## m-ZrO₂, (001) slab, 5.2-Å-thick slab
DFT-LDA results
VBM depth below vacuum: 7.43 eV

## ZrN (P-3m1), O substituting for N, 1 in 18
DFT (PBEsol) results
unit-cell edge length a: 3.158 Å
c-axis length: 5.672 Å
avg. dopant–NN distance (6 neighbors): 2.349 Å
volume change per atom: -0.099 %

## In₂ScGa₂AlN₆ (No. 8)
DFT (PBE) results
formation energy: -0.57 eV/atom

## PtNiSi₂ (No. 99), Fe_Pt defect, 1/8 substitution
r2SCAN meta-GGA results
unit-cell edge length a: 3.262 Å
c-axis length: 4.817 Å
avg. dopant–NN distance (6 neighbors): 2.333 Å
volume change per atom: -1.962 %

## Sn2SSe (Amm2), sheet, 4 layers
DFT-LDA results
remark: doubtful
VBM depth below vacuum: 4.48 eV

## Li₂AgCl₃ (No. 71), (010) slab, 7.9-Å-thick slab
revPBE results
electron affinity χ: 2.44 eV

## Sr₅Ca₃ (No. 139), La_Ca defect (next to 2 Ca and 10 Sr), 1/12 substitution
DFT (PBEsol) results
D(E) averaged from about 0.4 eV below to about 0.4 eV above EF: 1.186 states/eV per atom

## BaSrSnTiO6 (F-43m)
DFT (PBE) results
calculated density: 6.059 g/cm³
average nearest-neighbor distance ⟨dNN⟩: 2.167 Å
unit-cell edge length a: 8.115 Å
average nearest-neighbor distance around Ba (CN = 12): 2.870 Å
average nearest-neighbor distance around Sr (CN = 12): 2.870 Å

## L10 AgAu (No. 123)
PW91 results
mean atomic volume: 18.1 Å^3/atom

## MoO₃-II
DFT (PBEsol) results
calculated band gap Eg: 1.63 eV
expt.: MoO3 (Pnma): optical gap = 3.05 eV

## Si (Ia-3), (110) surface, 9.3 Å film, hydrogen-capped
HSE06 hybrid DFT results
calculated direct band gap: 1.180 eV
expt.: bulk Si (Ia-3): band gap = 0.03 eV (far-infrared transmission)

## Ni₃Sn₂Bi₂ (No. 12), (110) slab, 11.6-Å-thick slab
DFT (PBEsol) results
specific surface energy: 0.96 J/m²

## rutile TiO₂ (No. 136), (100) slab, 4.6-Å-thick slab
r2SCAN meta-GGA results
remark: doubtful: it includes the strain energy of another functional's geometry
specific surface energy: 0.91 J/m²
expt.: TiO2 (rutile, P42/mnm): mean surface energy = 2.2 J/m² (surface enthalpy)

## TiNbCN (No. 123)
DFT (PBEsol) results
D(E) averaged from about 0.2 eV below to about 0.2 eV above EF: 0.376 states/eV per atom
mean Fermi speed: 7.274 10⁵ m/s
Voigt–Reuss–Hill shear modulus: 204.0 GPa
aggregate Young's modulus Y (VRH): 501.1 GPa
single-crystal elastic constant C11: 567.5 GPa
single-crystal elastic constant C12: 229.6 GPa
expt.: TiNbCN (alloy, Fm-3m): Young's modulus = 460 GPa (sound velocity)

## TiVMo₂S₈ (No. 2)
DFT-LDA results
calculated band gap Eg: 0.00 eV

## Au₄Cu (No. 12), (001) slab, 17.5-Å-thick slab
PET-OMAD-S (machine-learned potential) results
specific surface energy: 1.00 J/m²
expt.: Cu0.2Au0.8 (alloy): mean surface energy = 1.14 J/m² (1123 K)

## Al4As3P (P-43m)
GFN1-xTB (tight binding) results
polycrystalline longitudinal sound velocity: 5.596 km s⁻¹
transverse wave speed cT in a polycrystalline solid: 2.948 km s⁻¹
Debye temperature from elastic constants: 352.8 K

## GeTe (No. 194)
PW91 results
remark: doubtful
D(E) averaged from about 0.2 eV below to about 0.2 eV above EF: 0.125 states/eV per atom

## HfZrTi₂S₈ (No. 156), V_Ti⁰ defect (site 2 of 2), 36 atoms per supercell, pure elements as reference
DFT (PBE) results
remark: doubtful: it includes the strain energy of another functional's geometry
ΔEf: 5.28 eV

## SnPtS₄ (No. 12), free-standing 2D crystal, 1 ML
rev-vdW-DF2 results
hole effective mass (harmonic mean over directions): 0.481 m_e

## matlockite-type PbFBr, free-standing 2D crystal, 1 ML
vdW-DF results
cleavage energy Ecl: 0.32 J/m²

## AuCu2Sn (Cmcm), (001) surface, 4.4 Å film
DFT (PBEsol) results
D(E) averaged from about 0.2 eV below to about 0.2 eV above EF: 0.484 states/eV per atom

## Cs₂BrCl (No. 166), (112̄0) slab, 5.0-Å-thick slab
HSE06@PBE results
electron affinity χ: 1.13 eV

## antifluorite Rb2S (Fm-3m), (111) surface, 18.1 Å film
r²SCAN+D3(BJ) results
electron affinity χ: 0.76 eV